Task: estimate the r2SCAN result for Sc<sub>4</sub>TaC<sub>4</sub> [C2/m, no. 12].
Answer: ρ 5.47 g/cm³, energy above the convex hull of competing phases 14 meV/atom, E<sub>coh</sub> 6.76 eV atom⁻¹ and N(E<sub>F</sub>) 0.13 per eV per atom

Task: estimate the r2SCAN result for Bi<sub>3</sub>ScO<sub>6</sub> [R-3, no. 148].
Answer: volume per atom 16.1 Å³ per atom

Q: What does r2SCAN, against HSE06's band edges give for Li vacancy in LiAlGeSiN4 [I-4]?
A: The acceptor level above the VBM is 1.51 eV and the depth of the defect's deepest level from the nearer band edge is 1.51 eV.

Task: estimate the r2SCAN result for the (0001) surface of Pd6Ge2S [P-62m].
Answer: adsorption energy of the undissociated H<sub>2</sub> molecule with the r²SCAN meta-GGA -0.37 eV

Q: What does HSE06 give for Ti<sub>3</sub>B<sub>4</sub>O<sub>6</sub>N<sub>4</sub> [P312, no. 149]?
A: The theoretical direct gap E<sub>g</sub>^dir is 1.88 eV.

Q: What does r2SCAN give for Li<sub>2</sub>UMo<sub>2</sub>O<sub>10</sub> [P-1, no. 2]?
A: The magnetization M is 0.00 μB per atom.

Task: estimate the r2SCAN result for Zn<sub>9</sub>B<sub>2</sub>N<sub>8</sub> [P2<sub>1</sub>3, no. 198].
Answer: ρ 5.97 g/cm³ and E<sub>coh</sub> 3.48 eV atom⁻¹

Task: estimate the r2SCAN result for the (-111) face of ordered NiGe<sub>0.125</sub>Si<sub>0.875</sub> [P-1, no. 2] (non-spin-polarized).
Answer: surface energy 1.72 J m-2

Task: estimate the r2SCAN+rVV10 result for Cd<sub>27</sub>Te<sub>23</sub>Se<sub>4</sub> [F-43m, no. 216].
Answer: volume per atom 33.6 Å³ per atom

Q: What does the single-layer tool (HSE06, on r2SCAN+rVV10's structure) give for BaMg<sub>3</sub>GeBiI [P-3m1, no. 164]?
A: The isolated monolayer bandgap (HSE06) is 0.83 eV.

Q: What does r2SCAN give for Mg<sub>3</sub>Mn<sub>2</sub>Ti<sub>5</sub>N<sub>10</sub> [P2<sub>1</sub>/m, no. 11]?
A: The shear elastic modulus is 165 GPa and the Young modulus is 398 GPa.

Task: estimate the r2SCAN+U+rVV10 result for SnV<sub>2</sub>O<sub>7</sub> [Pa-3, no. 205].
Answer: shear elastic modulus 28 GPa and Young modulus 73 GPa

Task: estimate the RPBE result for the (010) face of NaNi<sub>17</sub>CuIn<sub>36</sub>Sn<sub>5</sub> [P1, no. 1].
Answer: RPBE adsorption energy of O 0.34 eV

Task: estimate the r2SCAN result for Nb3Au2 [I4/mmm] (no spin).
Answer: volume per atom 17.7 Å³ per atom
Experimentally, Nb3Au2 (I4/mmm) has a volume of 17.34 Å³/atom (diffraction).

Task: estimate the r2SCAN result for the (31-1) surface of SrScHf2N4 [C2/m].
Answer: surface energy 1.08 J m-2

Task: estimate the r2SCAN result for the (001) surface of Pb3ZrTi2O9 [Pmm2].
Answer: surface energy 0.66 J m-2